Computed values

Experiment gives NaScSi2O6 (C2/c) a volume of 11.38 Å³/atom (diffraction).
Q: What does r2SCAN give for jervisite (NaScSi$_{2}$O$_{6}$)?
A: The mean atomic volume is 11 Å3/atom.

Task: estimate the r2SCAN+U result for Ca$_{3}$Fe$_{2}$Re$_{2}$O$_{12}$ (P1, no. 1).
Answer: mean atomic volume 12 Å3/atom

Task: estimate the r2SCAN+rVV10 result for BaPdGe$_{2}$ (Cmcm, no. 63).
Answer: mean atomic volume 23 Å3/atom

Task: estimate the r2SCAN result for TiMoB (Cmcm, no. 63).
Answer: mean atomic volume 12 Å3/atom

In experiments on Sr2CuMnO3S (P4/nmm), the volume is 14.63 Å³/atom (diffraction).
Q: What does r2SCAN give for Sr$_{2}$CuMnO$_{3}$S (P4/nmm, no. 129)?
A: The mean atomic volume is 15 Å3/atom.

Q: What does r2SCAN give for MnFeAl4 (P4/mmm)?
A: The mean atomic volume is 13 Å3/atom.

When Sm2InGe2 (P4/mbm) is measured, the volume is 23.23 Å³/atom (120 K, diffraction).
Q: What does r2SCAN+rVV10 give for Sm2InGe2 (P4/mbm)?
A: The mean atomic volume is 23 Å3/atom.

Task: estimate the r2SCAN result for Ti$_{5}$CN$_{4}$ (R$\bar{3}$m, no. 166).
Answer: mean atomic volume 10 Å3/atom